Simulation summary

As measured, Ag (fcc, Fm-3m) has a shear modulus of 28 GPa and a Young's modulus of 76 GPa.
Q: What does r²SCAN give for 4H-Ag?
A: The N(E) within ~0.2 eV of EF is 0.265 states/eV per atom, the Fermi-surface average of vF is 14.30 10⁵ m/s, the VRH shear modulus G is 29.91 GPa, the Young's modulus E in the Hill approximation is 81.82 GPa, the elastic stiffness constant C11 is 145.9 GPa and the elastic stiffness constant C12 is 89.81 GPa.

Q: What does GGA-PBE give for hcp Hf (P6_3/mmc) (applied [1-100]–[11-20] shear of +6.75%)?
A: The N(E) within ~0.2 eV of EF is 0.896 states/eV per atom, the direction-averaged Drude plasma frequency is 4.150 eV, the (ρλ)_avg over directions is 13.16 10⁻¹⁶ Ω m², the ΔE vs. the undeformed cell is 18.39 meV/atom and the σ_shear is 3.679 GPa.

In experiments on ZrB2 (P6/mmm), the shear modulus is 220 GPa (ceramic, >95% dense), the Young's modulus is 490 GPa, the C11 is 567.8 GPa (single crystal, 300 K), the C12 is 56.9 GPa (single crystal, 300 K) and the C13 is 120.5 GPa (single crystal, 300 K).
Task: estimate the GGA-PBEsol result for AlB2-type ZrB2 (P6/mmm).
Answer: N(E) within ~0.2 eV of EF 0.098 states/eV per atom, VRH shear modulus G 244.0 GPa, Young's modulus E in the Hill approximation 552.7 GPa, elastic stiffness constant C11 589.6 GPa, elastic stiffness constant C12 54.87 GPa and elastic stiffness constant C13 129.1 GPa

Task: estimate the GGA-PBE result for L12 ScIn3 (fixed YIn3 cell).
Answer: N(E) within ~0.2 eV of EF 0.508 states/eV per atom and Fermi-surface average of vF 6.436 10⁵ m/s

Task: estimate the GGA-PBEsol result for hcp Zr (+2% biaxial strain parallel to (0001), zero out-of-plane strain).
Answer: N(E) within ~0.2 eV of EF 1.014 states/eV per atom, Fermi-surface average of vF 2.880 10⁵ m/s, direction-averaged Drude plasma frequency 3.983 eV, in-plane Drude plasma frequency 3.872 eV, free-carrier plasma energy in the c direction 4.198 eV and (ρλ)_avg over directions 13.80 10⁻¹⁶ Ω m²

Task: estimate the GGA-PBEsol result for fluorite-type TiH2.
Answer: N(E) within ~0.2 eV of EF 0.561 states/eV per atom, Fermi-surface average of vF 1.952 10⁵ m/s, direction-averaged Drude plasma frequency 2.949 eV and (ρλ)_avg over directions 10.65 10⁻¹⁶ Ω m²

Experiment gives unstrained Li (Im-3m) a plasma energy of 6.4 eV (by fitting optical data) and a plasma energy of 6.4 eV (Drude fit to optical data).
Q: What does GGA-PBE give for body-centered cubic Li (-2.25% biaxial strain parallel to (111), zero out-of-plane strain)?
A: The N(E) within ~0.2 eV of EF is 0.476 states/eV per atom, the Fermi-surface average of vF is 8.335 10⁵ m/s, the direction-averaged Drude plasma frequency is 6.824 eV, the in-plane Drude plasma frequency is 6.855 eV, the free-carrier plasma energy in the c direction is 6.761 eV and the (ρλ)_avg over directions is 9.132 10⁻¹⁶ Ω m².

Task: estimate the revPBE result for tetragonal HfZr2CN2 (I4mm).
Answer: N(E) within ~0.2 eV of EF 0.247 states/eV per atom